Simulation summary

H2 Mg2 O3, atomically thin sheet, +1.5% in-plane biaxial strain by GGA-PBE → ionization energy 3.9 eV
Ge2 Ni1 Pt3 Si2 (Pm) by GGA-PBE → energy of formation -0.5 eV/atom
Al1 Br6 Cs2 Cu1 (P4/mmm) by PET-OMAD-S (machine-learned potential) → shear modulus (Hill average) 15.00 GPa, Young's modulus (Hill average) 37.47 GPa, elastic constant C11 54.46 GPa, elastic constant C12 20.69 GPa, elastic constant C13 15.37 GPa, elastic constant C33 27.47 GPa
H2 Hg1 O4 Sn1 (Pmc21) by r²SCAN → volume 11 Å³/atom
hafnium(IV) chloride (P2/c) by LDA → mean electron mass 1.80 m_e
Bi1 I6 Sb1, atomically thin sheet by HSE → electron affinity 3.7 eV
beta-trisilicon tetranitride, -2.25% biaxial strain parallel to (10-10) by GGA-PBEsol → lattice constant c 2.846 Å, density 3.270 g/cm³, mean distance to the nearest neighbour 1.719 Å, shortest distance from Si to its first shell of neighbours 1.715 Å, longest distance from Si to its first shell of neighbours 1.739 Å, strain normal to the (10-10) plane 1.667 %; vs experiment: unstrained Si3N4 (β (hP14), P63/m): a = 7.608, c = 2.911 Å; unstrained Si3N4 (β, P63/m): density = 3.19 g/cm³ (x-ray diffraction)
Al2 Ga1 N4 Sc1 (Cm), -4.5% axial strain along [010] at fixed cross-section by GGA-PBE → mean electron mass 0.30 m_e
manganese dichloride, atomically thin sheet by HSE03 (remark: not the ground state) → net moment 1.7 μB/atom
Co5 Ni1 Ta2 Ti2 (P4mm), +2% axial strain along [001] at fixed cross-section by GGA-PBEsol → density of states within about 0.2 eV of the Fermi level 1.139 states/eV per atom, spin polarisation near the Fermi level -2.39 %, largest spin moment on one atom 1.070 μB, uniaxial stress, positive in tension 5.464 GPa
orthorhombic silver(I) sulfate (Fddd), -2% biaxial strain parallel to (100) by r²SCAN → hole mass (harmonic mean over directions) 1.417 m_e, energy relative to the unstrained cell 2.787 meV/atom, mean in-plane stress, positive in tension -1.462 GPa
vanadia (Cmmm) by MACE-MPA-0 (machine-learned potential) → lowest optical phonon at the zone centre (negative if imaginary) -391.4 cm⁻¹
YPdScO4 (I4mm) by GGA-PBE → density 5.834 g/cm³, mean distance to the nearest neighbour 2.094 Å, lattice constant a 3.882 Å, lattice constant c 11.49 Å, mean distance from the Sc site to its 4 nearest neighbours 2.160 Å
Mg3Cd5O8 (P3m1) by mBJ → mean electron mass 0.48 m_e
Ge1 N4 Si2 Zn1 (I-4), under 3 GPa pressure by GGA-PBE → volume 11 Å³/atom
N6 Nb1 Ta3 V2 (P321), +1.6% biaxial strain parallel to (0001) by GGA-PBE → volume 11 Å³/atom
Cu5 Li3 O4 (C2) by r²SCAN → hole mass (harmonic mean over directions) 1.095 m_e
Al3 Ga3 N5 P1 (P3m1), under uniaxial strain of +1% in the [1-100] direction by PET-MAD-S 1.6 (machine-learned potential) → volume 12 Å³/atom
InGaNAs (Cm) by GGA-PBEsol → energy of formation 0.0 eV/atom
O6 Pb1 Sr1 Ti2 (I4mm) by GGA-PBE (remark: without LO-TO splitting) → top optical phonon 792 cm-1
C1 Hf1 W1 (P3m1) by GGA-PBEsol → elastic constant C13 143.9 GPa, elastic constant C33 476.5 GPa, elastic constant C44 105.2 GPa, Poisson's ratio (Hill average) 0.300, longitudinal speed of sound in a polycrystal 5.193 km/s, transverse speed of sound in a polycrystal 2.775 km/s
CuInO2 (P3m1) by GGA-PBE → density of states within about 0.2 eV of the Fermi level 0.446 states/eV per atom, mean Fermi velocity 1.855 10⁵ m/s
Cd1 F8 Zn3 (Pm-3m) by GGA-PBE (remark: doubtful: the cell is unstable against strain in DFT) → elastic constant C11 217.8 GPa, elastic constant C12 55.28 GPa, elastic constant C44 -40.13 GPa
K2TiMoO6 (P4/mmm), at 5 GPa by GGA-PBE → density of states within about 0.2 eV of the Fermi level 0.093 states/eV per atom
Ge2As2Te5 (P-3m1), -3.6% biaxial strain in the (0001) plane by rev-vdW-DF2 → volume 27 Å³/atom
CuGaCr4S8 (F-43m), +1% uniaxial strain along [111] by GGA-PBE → largest spin moment on one atom 2.676 μB, energy relative to the unstrained cell 0.620 meV/atom; vs experiment: unstrained CuGaCr4S8 (F-43m): ordered moment = 2.47 μB (for Cr, 2 K, powder neutron diffraction)
Mo1 N1 Ti1 (I-4m2), under uniaxial strain of +2% in the [001] direction by GGA-PBEsol → lattice constant a 4.184 Å, lattice constant c 8.110 Å, density 7.382 g/cm³, mean distance to the nearest neighbour 2.069 Å, shortest distance from Mo to its first shell of neighbours 2.063 Å, longest distance from Mo to its first shell of neighbours 2.093 Å
Ge2 N4 Si1 (P21/m) by GGA-PBEsol (remark: doubtful) → energy of formation -0.6 eV/atom
Ta2NbP3 (Ima2) by BLYP (remark: doubtful) → density of states within about 0.4 eV of the Fermi level 0.368 states/eV per atom
InGaP2 (P3m1), P3m1 order with 38% unlike pairs by PET-MAD-S 1.6 (machine-learned potential) → energy of formation -0.4 eV/atom
Cu1 Ir1 Y4 Zn2 (R-3m) by r²SCAN → energy of formation -0.5 eV/atom
TiMo2PtS8 (P3m1) by GGA-PBEsol (remark: doubtful: it includes the strain energy of another functional's geometry) → energy of formation -0.8 eV/atom